Simulation summary

Task: estimate the DFT (r2SCAN) result for Cu2C3S3 (P-1).
Answer: D_calc 3.65 g/cm^3, energy relative to the most stable decomposition products 177 meV per atom, cohesive energy 4.91 eV atom⁻¹ and electronic density of states at the Fermi level N(E_F) 0.14 per eV per atom

Task: estimate the r²SCAN+rVV10 result for a Cd2SnSiAs4(110) slab (I-4).
Answer: specific surface energy 0.73 J m⁻²

Q: What does DFT (r2SCAN) give for Pt5CdP (P4/mmm)?
A: The B_0 is 219 GPa.

Task: estimate the DFT (r2SCAN) result for inverse spinel zinc orthostannate (P4122).
Answer: V/N 11.6 Å^3/atom

Task: estimate the hybrid DFT (HSE06) result for thorium nitride iodide (P4/nmm).
Answer: calculated E_g 3.76 eV

Task: estimate the r²SCANh result for Zn7PbSi8Sb4As12 (P1).
Answer: magnetization M 0.00 Bohr magnetons per atom

Task: estimate the DFT (r2SCAN) result for LuCuO3 (Pnma).
Answer: shear elastic modulus 70 GPa and Young modulus 182 GPa

Q: What does DFT (r2SCAN) give for RbY(SeO4)2 (I-4)?
A: The clamped-ion dielectric permittivity ε(∞) is 3.22, the lowest zone-center optical phonon frequency is 84 cm⁻¹ and the highest zone-centre vibrational frequency including the LO shift is 932 cm⁻¹.

Q: What does hybrid DFT (HSE06) give for Ag2InGaO4 (P2/m)?
A: The calculated E_g is 1.68 eV.

Q: What does RPBE give for a BiIn2Te3(001) slab (Immm)?
A: The work function Φ is 4.34 eV.

Task: estimate the r²SCAN+rVV10 result for the (100) surface of alpha-CdSO4 (Pmn21).
Answer: specific surface energy 0.64 J m⁻²

Q: What does DFT (r2SCAN) give for CaMg5 (P-62m)?
A: The area fraction of {0001} facets in the Wulff shape is 13.4 %.

When LaTiO3 (Pnma) is measured, the ordered moment is 0.46 μB (orthorhombically distorted perovskite, for Ti, neutron scattering). When LaTiO3 (phase not stated) is measured, the saturation moment per atom is 0.0014 μB (polycrystal, 4.2 K, weak ferromagnet, approximate value).
Task: estimate the DFT (r2SCAN) result for orthorhombic LaTiO3 (Pnma).
Answer: highest magnetic moment on any atom 0.55 μB, μ_0M_s 0.00 T, absolute spin polarisation at the Fermi level 0.00 % and energy advantage of parallel spin alignment over the best alternative arrangement -14 meV per magnetic atom

Q: What does r²SCAN+rVV10 give for BiSbS3 (Pnma)?
A: The V/N is 25.0 Å^3/atom.

Task: estimate the r²SCAN+rVV10 result for a Na3SbTe3(301) slab (P213).
Answer: specific surface energy 0.37 J m⁻²

Q: What does DFT (r2SCAN) give for LiLaTl (P-62m)?
A: The calculated E_g is 0.00 eV.

Task: estimate the r²SCAN+U result for barium hexafluorogermanate (R-3m).
Answer: B_0 60 GPa

Q: What does DFT (r2SCAN) give for Hf2Zr2C3 (C2/c)?
A: The γ (most stable face and termination) is 1.95 J m⁻² and the WF of the most easily formed facet in its most stable termination is 3.42 eV.

Task: estimate the r²SCAN with spin-orbit coupling, by independent particles and with the shift to HSE06's gap, at long wavelengths result for BaGeTeO6 (P-6c2) (gap: HSE06, wavelength: 589, thickness: 500).
Answer: static refractive index (independent-particle approximation with spin-orbit coupling) 1.79 and Δn(ω→0) (IPA+SOC) 0.022

Q: What does DFT (r2SCAN) give for a HgZn2Se3(33-1) slab (Cc)?
A: The specific surface energy is 0.33 J m⁻².

Task: estimate the DFT (LDA) result for A15 Nb3Te.
Answer: D_calc 9.64 g/cm^3, energy relative to the most stable decomposition products -2 meV per atom and electronic density of states at the Fermi level N(E_F) 0.52 per eV per atom

Task: estimate the derived from HSE06, and from the study of doping limits (r²SCAN+rVV10, against HSE06's band edges) result for Sr2CdAs2 (Cmc21).
Answer: doping-limit window width 1.60 eV

Q: What does hybrid DFT (HSE06) give for Ca2ZnN2 (I4/mmm)?
A: The electron Fermi-surface complexity factor calculated with the HSE06 hybrid functional is 8.4, the HSE06 electron effective mass along the lightest direction is 0.78 mₑ, the minimum same-k energy spacing from the lowest conduction band to the next near the conduction band minimum in HSE06 is 1.79 eV, the assured electron complexity factor (HSE06) is 8.4, the assured conduction-band density of states effective mass at the HSE06 level is 4.84 mₑ and the HSE06 minimum same-k energy spacing from the lowest conduction band to the next near the conduction band minimum (up to 5 eV) is 1.79 eV.

Task: estimate the r²SCAN, with faces that a learned potential relaxed and DFT didn't result for HoAuIn (P-62m) (face: (0 0 1)).
Answer: formation energy of a 5 nm nanoparticle from MLIP-relaxed slabs (no DFT relaxation) -0.622 eV atom⁻¹

Q: What does DFT (r2SCAN) give for a W3Cr5(122) slab (Amm2)?
A: The specific surface energy is 3.22 J m⁻².

Q: What does G0W0 from r²SCAN give for Cs3(CO3)Cl (Pnma)?
A: The calculated G₀W₀ gap is 5.74 eV.

Q: What does DFT (r2SCAN) give for HfCoAs (Pnma)?
A: The formation energy from the elements is -0.77 eV atom⁻¹.

Task: estimate the DFT (r2SCAN) result for Zn4Sn3MoP16O48 (P1).
Answer: D_calc 3.27 g/cm^3, energy relative to the most stable decomposition products 89 meV per atom and cohesive energy 5.04 eV atom⁻¹

Task: estimate the RPBE result for a Sc8Ni2Ru(201) slab (C2/m) (remark: on (201), C next to Sc, H to Ru and Sc).
Answer: RPBE energy of CH4 fragments coadsorbed on neighboring sites -0.40 eV

Task: estimate the r²SCAN+U result for a copper molybdate-III(101) slab (P-1).
Answer: specific surface energy 0.57 J m⁻²

When SnO2 (P42/mnm) is measured, the electronic permittivity is 4.1 (approximate value).
Task: estimate the r²SCAN with independent particles and G0W0's gap result for rutile tin dioxide (P42/mnm) (gap: G0W0, wavelength: 589, thickness: 500).
Answer: polarization-dependent absorption edge shift 0.65 eV, absorption coefficient at 589 nm 0.00 per μm, theoretical maximum solar cell efficiency for a film 500 nm thick 0.0 %, IPA optical dielectric constant 3.63 and constringence 38.0

Q: What does revTPSS give for Ni2Zn3Ge (Fd-3m)?
A: The formation energy from the elements is -0.26 eV atom⁻¹.